DFT results

crystal & symmetry & theory & remark & result & observed \\
\hline
KCo2Se2 & I4/mmm & DFT (r2SCAN) & - & calculated logarithmic volume derivative of the minimum direct bandgap 0.83 eV; logarithmic derivative of the magnetic moment with respect to volume 0.26; modulus of hydrostatic compression 40.4 GPa & - \\
stannite Cu2CdSiTe4 & - & r²SCAN+rVV10 & - & calculated logarithmic volume derivative of the minimum direct bandgap -3.29 eV; modulus of hydrostatic compression 56.8 GPa & - \\
Zn2MnS3 & Cc & DFT (r2SCAN) & - & calculated logarithmic volume derivative of the minimum direct bandgap -3.70 eV; logarithmic derivative of the magnetic moment with respect to volume 0.14; modulus of hydrostatic compression 72.1 GPa & - \\
Pb2ZrTiO6 & R3m & DFT (r2SCAN) & - & calculated logarithmic volume derivative of the minimum direct bandgap 1.41 eV; modulus of hydrostatic compression 129 GPa & PbZr0.5Ti0.5O3 (alloy): bulk modulus = 76 GPa (ceramic, sample possibly porous) \\
W2MoSe2S4 & P3m1 & r²SCAN+rVV10 & - & calculated logarithmic volume derivative of the minimum direct bandgap -1.87 eV; modulus of hydrostatic compression 36.0 GPa & - \\
α-BeI2 & - & r²SCAN+rVV10 & - & calculated logarithmic volume derivative of the minimum direct bandgap 4.09 eV; modulus of hydrostatic compression 9.8 GPa & - \\
CsDyZnTe3 & Cmcm & r²SCAN+rVV10 & 4f levels left out & calculated logarithmic volume derivative of the minimum direct bandgap 1.06 eV; modulus of hydrostatic compression 21.8 GPa & - \\
antiferroelectric NaCN & - & DFT (r2SCAN) & - & calculated logarithmic volume derivative of the minimum direct bandgap -0.26 eV; modulus of hydrostatic compression 24.6 GPa & - \\
A-site-ordered perovskite LuCu3Fe4O12 & - & r²SCAN+U & - & calculated logarithmic volume derivative of the minimum direct bandgap 1.74 eV; logarithmic derivative of the magnetic moment with respect to volume 0.14; modulus of hydrostatic compression 213 GPa & - \\
hexagonal ZnIn2S4 & P-3m1 & r²SCAN+rVV10 & - & calculated logarithmic volume derivative of the minimum direct bandgap -0.49 eV; modulus of hydrostatic compression 33.7 GPa & - \\
ZnGa2Te4 & I-42m & r²SCAN+rVV10 & - & calculated logarithmic volume derivative of the minimum direct bandgap -1.32 eV; modulus of hydrostatic compression 38.8 GPa & ZnGa2Te4 (alloy, I-42m): bulk modulus = 39.8 GPa (295 K, diamond-anvil X-ray diffraction to 12.1 GPa) \\
WMo3Te6Se2 & P-6m2 & r²SCAN+rVV10 & - & calculated logarithmic volume derivative of the minimum direct bandgap -0.88 eV; modulus of hydrostatic compression 35.0 GPa & - \\